compound, symmetry, system, theory, result, measured
w-AlN, -, -, "at 0 K, r2SCAN", largest clamped Pockels coefficient r 2.39 pm/V; largest clamped n³r over the permittivity along the field 2.37 pm/V; clamped n³r in the best direction 21.5 pm/V, -
Sn3SeS2, "P21, #4", -, HSE, calculated band gap 1.5 eV, -
zirconium beryllium silicide (ZrBeSi), "P63/mmc, #194", -, GGA-PBEsol, resistivity at 300 K of a square wire 8 nm wide 55.4 μΩ cm, -
Li2Si2O5, Pbcn, -, r²SCAN, volume 11 Å³/atom, volume = 11.06 Å³/atom (diffraction)
scheelite-type AgTcO4, I41/a, -, r²SCAN, density 5.52 g/cm³; energy above competing phases -154 meV/atom; cohesive energy 4.64 eV/atom, -
Cs2Zn10P3Br13, "Cm, #8", temperature: 300, "Boltzmann equation in PET-MAD, on a structure that the potential relaxed and DFT didn't", share of the lattice thermal conductivity that is tunnelling between modes at 300 K by the Boltzmann equation in a learned potential 52 %; share of the heat-carrying phonons' scattering that is by four-phonon collisions at 300 K by the Boltzmann equation in a learned potential 22 %; free path beyond which half of the heat is carried at 300 K by the Boltzmann equation in a learned potential 4.9 nm, -
Zr3ZnC, Pm-3m, -, GGA-PBEsol, formation energy -0.5 eV/atom, -
rhodium cadmium hydride (Rh2CdH2), "I4/mmm, #139", -, r²SCAN, volume 10 Å³/atom, -
zirconium ruthenium antimonide (Zr6RuSb2), "P-62m, #189", -, "phonons alone in PBEsol, at 300 K", mean free path of electrons at 300 K 1.9 nm, -
tin oxide (SnO2), "C2/m, #12", temperature: 300, "Boltzmann equation in PET-MAD, on a structure that the potential relaxed and DFT didn't", "mean lattice thermal conductivity at 300 K by the Boltzmann equation in a learned potential 27.70 W/(m K); lattice thermal conductivity in its best direction at 300 K by the Boltzmann equation in a learned potential 46.35 W/(m K); lattice thermal conductivity in its worst direction at 300 K by the Boltzmann equation in a learned potential 15.04 W/(m K); ratio of the best direction's lattice thermal conductivity to the worst's at 300 K by the Boltzmann equation in a learned potential 3.08; mean lattice thermal conductivity with one isotope of each element at 300 K by the Boltzmann equation in a learned potential 28.87 W/(m K); mean width of the phonons, as a share of their frequency, at 300 K by the Boltzmann equation in a learned potential 0.7 %", "SnO2 (P42/mnm): thermal conductivity = 0.311 W/(cm K), or 31.1 W/(m K) (ceramic, 315 K, 98 wt% SnO2, bulk density 6.5 g/cm3)"
cadmium tin selenide (Cd3SnSe5), "C222, #21", -, a fit to the RPA's screening (on r2SCAN's bands), inverse range of the screening 1.17 Å⁻¹, -
Sc-Pt-Al compound ScPt2Al, "P63/mmc, #194", -, r²SCAN, share of sunlight that a flat surface absorbs 44 %; plasmonic quality −ε1/ε2 at 633 nm 0.00; reflectance at 633 nm 50 %; transmittance of daylight through a film 10 nm thick 32 %; contrast of the reflectance between polarisations at 633 nm 1 points; ratio of the second-greatest to the greatest of the three principal plasma energies 1, -
RhSeCl, "P63mc, #186", -, r2SCAN+rVV10, "hole mass in the heaviest direction 3.16 mₑ; holes' distance to the next band at their edge 0.25 eV; electrons' least distance to the next band, among the states near their edge 0.16 eV; holes' least distance to the next band, among the states near their edge 0.00 eV; mean mass of the heavier carrier 2.22 mₑ", -
barium palladium phosphide (BaPd4P4), "I4/m, #87", -, r²SCAN, calculated band gap 0.0 eV, -
ordered GaSe0.5S0.5, "P63mc, #186", carriers: holes, "a thermal average over PBEsol's bands (fitted to HSE06's, with spin-orbit coupling)", holes' conductivity mass on HSE06's bands 0.467 mₑ, -
epsilon-TaN, "P-62m, #189", -, r²SCAN, formation energy -1.4 eV/atom, TaN (phase not stated): formation enthalpy = -58.2 kcal/mol (298 K)
TiAl3-type HfGa3, -, -, isotropic Eliashberg theory in PBEsol, superconducting temperature by isotropic Eliashberg theory 0.0 K, -
sodium niobium oxide (NaNbO2), "P63/mmc, #194", -, "a calculation of effective masses (r2SCAN on HSE06's structure, without spin-orbit coupling)", "hole mass in the lightest direction 0.58 mₑ; hole mass in the heaviest direction 1.34 mₑ; holes' distance to the next band at their edge 0.50 eV; electrons' least distance to the next band, among the states near their edge 0.09 eV; holes' least distance to the next band, among the states near their edge 0.26 eV", -
Sr3O2(O2), "Imm2, #44", -, r²SCAN, electronic permittivity by r2SCAN 3.32, -
copper mercury aluminum chloride (CuHgAlCl6), "C2, #5", -, r2SCAN+D4, formation energy -1.2 eV/atom, -
lanthanum palladium arsenide (LaPdAs2), "P4/nmm, #129", -, r²SCAN, net magnetic moment 0.0 μB/atom, -
ordered Cd0.5Zn0.5Te, "I-42d, #122", -, r²SCAN, "electronic permittivity, as AMSET was given it 7.7; electrons' deformation potential 6.3 eV; mobility of electrons at 300 K by AMSET along the second-best axis 677 cm²/(V s)", -
Li-Re-Ru-Rh compound Li2ReRu2Rh3, "P-6m2, #187", -, r²SCAN, calculated band gap 0.0 eV, -
tetragonal Ba2YTaO6, -, -, r²SCAN, static dielectric constant 36, "Ba(Y0.5Ta0.5)O3 (alloy, Fm-3m): static permittivity = 33 (ceramic, at microwave frequency)"
lithium silver antimonide (Li2AgSb), "F-43m, #216", -, r²SCAN, electronic permittivity by r2SCAN 15.43, -
lanthanum tin selenide (La2SnSe4), "I212121, #24", -, r2SCAN+rVV10, density 6.31 g/cm³; energy above competing phases 39 meV/atom; cohesive energy 5.03 eV/atom, -
magnesium hafnium oxide (MgHfO3), "R3c, #161", -, LDA, formation energy -3.5 eV/atom, -
α-AlF3, "R-3c, #167", -, r2SCAN+rVV10, "lowest optical vibration at Γ 144 cm⁻¹; highest vibration at Γ, with the longitudinal shift 812 cm⁻¹", -
potassium sodium aluminum hydride (K2NaAlH6), "Fm-3m, #225", -, r2SCAN+rVV10, volume 13 Å³/atom, -
NaTaSi2O7·3H2O, "P1, #1", -, r²SCAN, density 3.65 g/cm³; energy above competing phases 41 meV/atom; cohesive energy 5.11 eV/atom, -
rutile-type ZnF2, -, -, r²SCAN, calculated band gap 4.3 eV, band gap = 7.0 eV
Y2CBr2, "P-3m1, #164", -, derived from HSE06+D3 and from r2SCAN's bands fitted to HSE06's (with spin-orbit coupling), calculated band gap with spin-orbit coupling 1.46 eV, -